DFT results

Formula & Space group & System & Theory & Net magnetic moment [μB per atom] & experiment \\
\hline
MnFeNiGa & F-43m, no. 216 & at a pressure of 10 GPa & PBEsol+SOC & 1.00 & MnFeNiGa (F-43m) at ambient pressure: saturation moment per atom 0.8625 μB (5 K, SQUID magnetometry) \\
Na2Rh & Fm-3m & at 4 GPa & DFT (PBEsol) & 0.00 & - \\
WV2S5Te & Cm, no. 8 & - & rVV10 & 0.11 & - \\
L10 FeCo & P4/mmm & - & r2SCAN meta-GGA & 2.41 & FeCo (phase not stated): saturation moment per atom 2.4 μB (293 K) \\